compound & space group & method & remark & result & measured \\
\hline
strontium calcium titanium oxide SrCaTi$_2$O$_6$ & Cmcm & HSE06 hybrid DFT & - & calculated minimum direct band gap 3.61 eV; calculated electronic band gap E$_g$ with SOC included 3.59 eV; mass per unit volume 4.63 g/cm³; energy above the convex hull of competing phases 14 meV/atom & - \\
scandium indium sulfide ScInS$_3$ & Fddd & HSE06 hybrid DFT & - & calculated minimum direct band gap 2.55 eV & - \\
Bi$_2$WO$_6$ (bismuth tungstate) & Aea2 & HSE06 hybrid DFT & - & calculated minimum direct band gap 3.32 eV & - \\
In$_2$CTe & I-42d & HSE06 hybrid DFT & - & calculated minimum direct band gap 1.06 eV & - \\
Nd6NpO12 & R-3 & HSE06 hybrid DFT & 4f levels left out & calculated minimum direct band gap 3.70 eV & - \\
β-LaSc3(BO3)4 & R32 & r2SCAN meta-GGA & - & calculated minimum direct band gap 4.89 eV & - \\
gadolinium bismuth telluride GdBiTe$_3$ & R3m & HSE06 hybrid DFT & - & calculated minimum direct band gap 1.52 eV & - \\
Na$_2$Ga$_2$GeS$_6$ & Fdd2 & r2SCAN meta-GGA & - & calculated minimum direct band gap 3.23 eV & band gap 3.1 eV \\
strontium tungsten oxide SrW$_2$O$_6$ & C2/m & r2SCANh & - & calculated minimum direct band gap 2.45 eV; calculated electronic band gap E$_g$ with SOC included 2.39 eV; mass per unit volume 7.30 g/cm³; energy above the convex hull of competing phases 59 meV/atom & - \\
SrBiSe2F & P4/nmm & optB86b-vdW & - & calculated minimum direct band gap 0.66 eV & - \\
copper molybdenum oxide Cu$_6$MoO$_8$ & Pm-3 & HSE06 hybrid DFT & - & calculated minimum direct band gap 2.76 eV & - \\
CaZr(BO$_3$)$_2$ (calcium zirconium borate) & R-3 & HSE06 hybrid DFT & - & calculated minimum direct band gap 6.34 eV; calculated electronic band gap E$_g$ with SOC included 6.34 eV; mass per unit volume 3.63 g/cm³; energy above the convex hull of competing phases 8 meV/atom & - \\
InGeO3 & P-31m & HSE06 hybrid DFT & - & calculated minimum direct band gap 3.01 eV; calculated electronic band gap E$_g$ with SOC included 2.72 eV & - \\
strontium tin oxide Sr$_3$Sn$_2$O$_7$ & Cmcm & r2SCAN meta-GGA & - & calculated minimum direct band gap 3.23 eV & - \\
barium manganese titanium oxide Ba$_3$Mn$_2$TiO$_9$ & R-3m & r2SCAN+U & - & calculated minimum direct band gap 2.37 eV & - \\
Gd$_3$SbO$_7$ & Cmcm & HSE06 hybrid DFT & - & calculated minimum direct band gap 4.94 eV; calculated electronic band gap E$_g$ with SOC included 4.62 eV & - \\
MgTi5O11 & Pnma & HSE06 hybrid DFT & - & calculated minimum direct band gap 4.52 eV & - \\
CuTiPS5 & P-1 & HSE06 hybrid DFT & - & calculated minimum direct band gap 1.44 eV & - \\
LiNdCl4 & I41/a & HSE06 hybrid DFT & 4f levels left out & calculated minimum direct band gap 6.00 eV & - \\
Ag₂MgSiTe₄ & I4̄2m, No. 121 & HSE06 hybrid DFT & - & calculated minimum direct band gap 1.42 eV & - \\
RbAg$_2$AsS$_4$ & I222 & r2SCANh & - & calculated minimum direct band gap 1.80 eV; mass per unit volume 4.15 g/cm³; energy above the convex hull of competing phases -12 meV/atom & - \\
CaMgZnAs2 & P3m1 & HSE06 hybrid DFT & - & calculated minimum direct band gap 1.60 eV & - \\
SmScO3 & Pnma & HSE06 hybrid DFT & 4f levels left out & calculated minimum direct band gap 6.23 eV; calculated electronic band gap E$_g$ with SOC included 6.22 eV & SmScO3 (Pnma): optical gap 5.55 eV (from extrapolating the direct absorption edge, at an unstated temperature, by spectroscopic ellipsometry, on a film), band gap 5.55 eV (film, ellipsometry) \\
ZnAlAsSe & Pmn2$_1$ & HSE06 hybrid DFT & - & calculated minimum direct band gap 2.55 eV & - \\
barium bismuth oxide BaBi$_2$O$_6$ & P-31m & HSE06 hybrid DFT & - & calculated minimum direct band gap 2.86 eV; calculated electronic band gap E$_g$ with SOC included 2.85 eV & optical gap 2.6 eV (diffuse reflectance) \\
YScO$_2$(O$_2$) & Cm & HSE06 hybrid DFT & - & calculated minimum direct band gap 5.60 eV & - \\
Al2O3 & Pna21 & HSE06 hybrid DFT & - & calculated minimum direct band gap 7.04 eV; mass per unit volume 3.78 g/cm³; energy above the convex hull of competing phases 25 meV/atom & density 3.72 g/cm³ (κ); Al2O3 (R-3c): band gap 8.8 eV \\
Ba2Hf3O8 & C2/m & PBE0 & - & calculated minimum direct band gap 6.51 eV; mass per unit volume 7.30 g/cm³; energy above the convex hull of competing phases 77 meV/atom & - \\
ZnWO4 & P2/c & HSE06 hybrid DFT & - & calculated minimum direct band gap 4.44 eV & - \\
Zn2GeSiP4 & I-4 & HSE06 hybrid DFT & - & calculated minimum direct band gap 2.09 eV; calculated electronic band gap E$_g$ with SOC included 1.93 eV; mass per unit volume 3.76 g/cm³; energy above the convex hull of competing phases 0 meV/atom & - \\
magnesium cadmium zinc telluride MgCd$_2$ZnTe$_4$ & I-4 & HSE06 hybrid DFT & - & calculated minimum direct band gap 2.05 eV; calculated electronic band gap E$_g$ with SOC included 1.75 eV; mass per unit volume 5.13 g/cm³; energy above the convex hull of competing phases 6 meV/atom & - \\
chalcopyrite BeGeP$_2$ & - & HSE06 hybrid DFT & - & calculated minimum direct band gap 1.90 eV; mass per unit volume 3.43 g/cm³; energy above the convex hull of competing phases -39 meV/atom & - \\